orthorhombic Si5C3 (space group Amm2, No. 38) (at p = 4 GPa) was studied in TM, where its volume equals 12 Å³ per atom.
Within vdW-DF2, tetragonal LiPd3Pt2 (space group P4/mmm, No. 123) is found to have a volume of 16 Å³ per atom.
Within PET-OMAD-S (machine-learned potential), trigonal IrLiRb2I6 (space group P-3m1, No. 164) (at p = 1 GPa) is found to have a volume of 35 Å³ per atom.
Within PET-OMAD-S+D3(BJ) (machine-learned potential), tetragonal AgH4MoNSe4 (space group I-4, No. 82) is found to have a volume of 16 Å³ per atom.
Within DFT (PBEsol), Al4AsSb3 (space group P3m1) is found to have a volume of 28 Å³ per atom.
Within EAM (force field), rhombohedral Cu5W (space group R32, No. 155) is found to have a volume of 13 Å³ per atom.
ZrAuCuAl (space group F-43m) was studied in DFT-LDA, where its volume equals 16 Å³ per atom.
L1₁-ordered CuPt (at p = 9 GPa) was studied in HSE06 hybrid DFT, where its volume equals 13 Å³ per atom.
rhombohedral Ga2SbSe (space group R-3m, No. 166) was studied in HSE06 hybrid DFT, where its volume equals 22 Å³ per atom.
rhombohedral SnMgSe3 (space group R-3, No. 148) was studied in DFT-LDA, where its volume equals 24 Å³ per atom.
Within HSE06 hybrid DFT, Co2RuSi2 (space group I4/mmm) is found to have a volume of 12 Å³ per atom.
Experimentally, unstrained FeCo (Pm-3m) has a volume of 11.66 Å³/atom (diffraction). Within r2SCAN meta-GGA, B2 FeCo (-2% equibiaxial strain in (111)) is found to have a volume of 11 Å³ per atom.
trigonal NbZnF6 (space group P312, No. 149) was studied in MS-PBEl, where its volume equals 14 Å³ per atom.
NaLiCdO2 (space group P3m1) was studied in r2SCAN meta-GGA, where its volume equals 12 Å³ per atom.
Within DFT (PBEsol), orthorhombic IrB (space group Cmcm, No. 63) is found to have a volume of 10 Å³ per atom.
Within DFT-LDA, tetragonal PtMn2W (space group P4/mmm, No. 123) is found to have a volume of 13 Å³ per atom.